PBEsol run on CaCu3PdZn2 in Fmm2, biaxially strained by -0.8% in the (001) plane finished: volume per atom = 15 Å^3/atom
HSE06 run on SrNbNO2 in Ima2, at 15 GPa finished: volume per atom = 12 Å^3/atom
r2SCAN run on In5GaP6 in P3m1, biaxially strained by -1% in the (0001) plane finished: volume per atom = 24 Å^3/atom
HSE06 run on B2 CoGa in Pm-3m, biaxially strained by -1.5% in the (111) plane finished: volume per atom = 11 Å^3/atom [measured: unstrained CoGa (Pm-3m): volume 11.92 Å³/atom (diffraction)]